As measured, V2O5 (Pmmn) has a = 3.571, b = 11.544, c = 4.383 Å (diffraction, on the paper's own axes) and a density of 3.4 g/cm³ (α).
Task: estimate the DFT-LDA result for V2O5 (Pmmn).
Answer: lattice constant a 3.521 Å, length of lattice vector b 11.62 Å, c 3.945 Å, calculated density 3.744 g/cc, average nearest-neighbor distance 1.685 Å and minimum atomic pair distance r_min 1.587 Å

Task: estimate the GGA-PBE result for L11 PtPd (R-3m).
Answer: lattice constant a 2.788 Å, c 13.71 Å, calculated density 16.26 g/cc, average nearest-neighbor distance 2.788 Å and minimum atomic pair distance r_min 2.788 Å

Task: estimate the GGA-PBE result for a Pb atom occupying an Al lattice site (Pb_Al) in CuAlSi2N4 (I-4) (substitution level 1/4).
Answer: lattice constant a 4.471 Å, c 8.398 Å, average bond length at the dopant site (4 nearest neighbors) 2.254 Å and relative change in mean atomic volume 4.704 %

Task: estimate the GGA-PBEsol result for a S atom occupying a Br lattice site (S_Br) in Cs3Rb3Cl3IBr2 (Cmm2) (substitution level 1/6).
Answer: lattice constant a 5.785 Å, length of lattice vector b 17.38 Å, c 8.313 Å, average bond length at the dopant site (14 nearest neighbors) 3.813 Å and relative change in mean atomic volume -0.654 %

Task: estimate the GGA-PBEsol result for CoCuSi4 (R-3m) ((0001) biaxial strain ε = +4.5% (a {111} plane of the underlying cubic structure)).
Answer: lattice constant a 4.026 Å and c 18.17 Å

Task: estimate the GGA-PBEsol result for Ca3Au3PSb2 (P-6).
Answer: lattice constant a 7.289 Å and c 4.288 Å

Q: What does GGA-PBEsol give for GaLuO3 (Cm)?
A: The lattice constant a is 12.39 Å, the length of lattice vector b is 3.166 Å and the c is 6.595 Å.

Task: estimate the r²SCAN result for K2BiNbO6 (Fm-3m).
Answer: lattice constant a 8.159 Å

Q: What does GGA-PBE give for SnCuO2 (Pm)?
A: The lattice constant a is 4.598 Å, the length of lattice vector b is 3.353 Å and the c is 10.71 Å.

Task: estimate the GGA-PBE result for Pb3S2Se (Cmmm).
Answer: lattice constant a 6.081 Å, length of lattice vector b 18.25 Å and c 6.081 Å

Q: What does GGA-PBE give for Na3ClI2 (P-3m1)?
A: The lattice constant a is 4.425 Å, the c is 10.85 Å, the calculated density is 3.234 g/cc, the average nearest-neighbor distance is 3.095 Å and the minimum atomic pair distance r_min is 2.978 Å.

Task: estimate the PBE+D3(BJ) result for Br substituting for Se (next to 3 W) in WMoSe2S2 (P3m1) (1 in 8).
Answer: lattice constant a 3.207 Å, c 12.45 Å, average bond length at the dopant site (3 nearest neighbors) 2.627 Å and relative change in mean atomic volume -0.317 %